Computed values

Measurements on TiSe2 (P-3m1) find a volume of 21.80 Å³/atom (diffraction). 1T-TiSe2 in P-3m1 was studied in r2SCAN+rVV10, where its volume equals 22 Å^3/atom.

When LiNbO3 (R3c) is measured, the smallest direct gap is 4.12 eV (optical absorption). paraelectric lithium metaniobate was studied in HSE06 hybrid DFT, where its calculated minimum vertical gap between the valence and conduction bands equals 4.06 eV.

Cu2InO4 in I41/a (compare: mixture) was studied in LDA against the same mixture relaxed again, where its LDA decomposition energy (compound minus competing-phase mixture) equals -6 meV/atom.

Within r2SCAN meta-GGA, SiTe in Cmc21 is found to have a ΔH_f of 0.0 eV per atom.

a (001)-oriented LiMo2O4 surface in Imma was studied in r2SCAN+U+rVV10, where its surface energy γ equals 1.4 J/m2.

Al2Te3 (dialuminum tritelluride) in Cc was studied in r2SCAN+rVV10 (remark: another defect is cheaper), where its ΔE for the lowest-energy site swap of two unlike atoms equals 4.21 eV.

Within r2SCAN+U, Ca8Fe8La8O48RuSn7 in P1 is found to have a density of 6.01 g/cm^3 and a ΔE vs. competing phases of 30 meV/atom.

a (10-1)-oriented Cr2NbO8 surface in C2/m was studied in r2SCAN+rVV10 (remark: perhaps lowered by a distortion), where its surface energy γ equals 0.4 J/m2.

Within r2SCAN+U, CuGdO3 in R-3c is found to have a B_0 of 186 GPa.

Hf4N in Pm-3m was studied in r2SCAN meta-GGA, where its surface energy γ of the lowest-energy face in its most stable termination at the nitrogen-rich limit equals 1.71 J/m2 and its N-rich-limit work function ϕ of the energetically favoured termination of the easiest-to-form face equals 3.51 eV.

a (010)-oriented IrO4Sn surface in P21/c was studied in r2SCAN meta-GGA, where its surface energy γ equals 1.8 J/m2.

Be4CdTe5 in I-4 was studied in r2SCAN+rVV10, where its total (electronic + ionic) dielectric constant ε_0 for screening of a point charge equals 8.9.

AsS6Sb3 in Pmc21 was studied in r2SCAN+D4, where its elastic shear modulus equals 16 GPa and its Young's modulus equals 39 GPa.

a (010)-oriented Ni9Sr2Zn surface in Cmmm was studied in r2SCAN meta-GGA, where its WF equals 2.8 eV.

Within HSEsol, Al7In24N32Sb in P1 is found to have a ΔH_f of -0.3 eV per atom.

Within r2SCAN meta-GGA, Ca2Cu3 in Cmce is found to have a ΔH_f of -0.1 eV per atom.

α-MgPd3 was studied in r2SCAN meta-GGA, where its ΔH_f equals -0.5 eV per atom.

a (11-20)-oriented InSbSeZn surface in R3m was studied in r2SCAN+rVV10, where its VBM depth below vacuum equals 4.9 eV.

As3CaGeRh6 in P-6m2 was studied in r2SCAN meta-GGA, where its calculated band gap equals 0.0 eV.

Within r2SCAN+rVV10, PtS2Y4 in Cmcm is found to have a density of 6.19 g/cm^3, a ΔE vs. competing phases of 16 meV/atom, an E_coh of 5.97 eV per atom and a DOS at E_F of 0.47 per eV per atom.

Within spin-polarised G0W0@r2SCAN, MgMo2O4 in Fd-3m (start: r²SCAN) is found to have an E(lowest empty d) − E_CBM (G0W0, r2SCAN starting point) of 0.00 eV.

a (111)-oriented τ-B6Co21Ti2 surface was studied in RPBE (remark: on the Co side of (111), nearest to Co), where its dissociative adsorption barrier of gas-phase H2 (RPBE) equals 0.20 eV.

a (110)-oriented Rh2SbSr2 surface in C2/c was studied in r2SCAN meta-GGA, where its WF equals 2.3 eV.

A neutral oxygen-site vacancy (V_O) in CuIrO4 in Cmmm (O-rich chemical potentials) was studied in r2SCAN meta-GGA, where its formation energy equals 1.7 eV.

Experiment gives Bi4Si3O12 (I-43d) an optical gap of 4.35 eV (single crystal, transmission cut-off wavelength). Within G0W0 with spin-orbit coupling, eulytine (bismuth orthosilicate) is found to have a calculated band gap of 5.5 eV.

Within r2SCAN+rVV10, hexagonal zirconium(II) oxide is found to have a particle elongation (Gibbs–Wulff construction) of 1, a Wulff shape flatness of 1.118, a percentage area of the main crystallographic form in the equilibrium habit of 57 %, a surface energy weighted by Wulff facet area fractions of 1.98 J/m2, an energy of formation for a particle 5 nanometres in size of -2.769 eV per atom and a sphericity (Wulff construction) of 0.93.

The (001) surface of RbSmGeSe4 in P212121 was studied in band alignment in G0W0 (on r2SCAN's bands) (remark: 4f levels left out), where its IP (G0W0) equals 4.83 eV, its EA (G0W0) equals 1.67 eV, its CBM energy above the H⁺/H₂ redox level at pH 7 (G₀W₀) equals 2.36 eV, its O₂/H₂O redox energy at pH 7 relative to the G0W0 quasiparticle VBM equals -0.42 eV and its min(HER margin, OER margin) at pH = 7 (G0W0, lowest-energy facet) equals -0.42 eV.

Ag5Al7Ca in Imm2 was studied in r2SCAN meta-GGA, where its net magnetic moment μ equals 0.0 μB per atom.

Measurements on Cu2MgSiS4 (Pmn21) find a band gap of 3.2 eV (orthorhombic). Cu2MgSiS4 in Pmn21 was studied in HSE06 with spin-orbit coupling, where its calculated band gap equals 3.1 eV.

F8In2Zn3 in R-3m was studied in HSE06 hybrid DFT, where its calculated band gap equals 3.5 eV.

Within r2SCANh, Bi8MnO48Sr16Y7 in P-1 (remark: the magnetic order is undecided) is found to have a net magnetic moment μ of 0.1 μB per atom.

Within r2SCAN meta-GGA, InLa2Te in P4/mmm is found to have a volume of 31 Å^3/atom.